According to r²SCAN, Lu replacing Y (Lu_Y) in AuGeY (space group Cmc21) (1 in every 8 substituted) has a length of lattice vector a of 4.420 Å, a unit cell dimension b of 7.653 Å, a unit-cell parameter c of 7.379 Å, an avg. dopant–NN distance (14 neighbors) of 3.215 Å and a per-atom volume change ΔV/V0 of -0.616 %. At the PBEsol level, Sn replacing As (Sn_As) in AsNb2P3Ta2 (space group C2) (1 in every 4 substituted) shows a length of lattice vector a of 4.764 Å, a unit cell dimension b of 11.37 Å, a unit-cell parameter c of 4.762 Å, an avg. dopant–NN distance (6 neighbors) of 2.666 Å and a per-atom volume change ΔV/V0 of 1.374 %. Experiment gives RuO2 (P42/mnm) a = 4.51, c = 3.11 Å (tetragonal) and a density of 6.97 g/cm³ (tetragonal, relative density). According to PBEsol, rutile ruthenium(IV) oxide has a length of lattice vector a of 4.466 Å, a unit-cell parameter c of 3.092 Å, a density of 7.166 g cm⁻³, an average distance from each atom to its closest neighbor of 1.933 Å and a closest atom–atom distance of 1.933 Å. At the LDA level, B substituting for Ge in GeSiO4 (space group P-421m) (1 in 4) shows a length of lattice vector a of 4.291 Å, a unit-cell parameter c of 5.460 Å, an avg. dopant–NN distance (6 neighbors) of 1.936 Å and a per-atom volume change ΔV/V0 of -0.700 %. Experiment gives AsCuS (Pnma) a = 11.356, b = 3.754, c = 5.453 Å (diffraction, on the paper's own axes). Experiment gives AsCuS (lautite, Pna21) a density of 4.9 g/cm³ (measured). According to r²SCAN, lautite (AsCuS) (space group Pnma) has a length of lattice vector a of 11.34 Å, a unit cell dimension b of 3.768 Å, a unit-cell parameter c of 5.410 Å, a density of 4.900 g cm⁻³, an average distance from each atom to its closest neighbor of 2.269 Å and a closest atom–atom distance of 2.267 Å. As measured, ReSiZr (P-62m) has c = 3.457 Å. According to PBEsol, ReSiZr (space group P-62m) has a length of lattice vector a of 6.936 Å, a unit-cell parameter c of 3.401 Å, a density of 10.74 g cm⁻³, an average distance from each atom to its closest neighbor of 2.577 Å and a closest atom–atom distance of 2.451 Å. At the PBE level, Ti replacing Nb (Ti_Nb) (next to 6 P) in AsNbPTa (space group Pmm2) (x_Ti = 25%) shows a length of lattice vector a of 3.390 Å, a unit cell dimension b of 3.400 Å, a unit-cell parameter c of 11.64 Å, an avg. dopant–NN distance (6 neighbors) of 2.554 Å and a per-atom volume change ΔV/V0 of -0.171 %. According to LDA, N replacing C (N_C) (next to 4 V and 2 Zr) in C2VZr (space group P4/mmm) (1 in every 16 substituted) has a length of lattice vector a of 3.170 Å, a unit-cell parameter c of 4.334 Å, an avg. dopant–NN distance (6 neighbors) of 2.309 Å and a per-atom volume change ΔV/V0 of 2.638 %.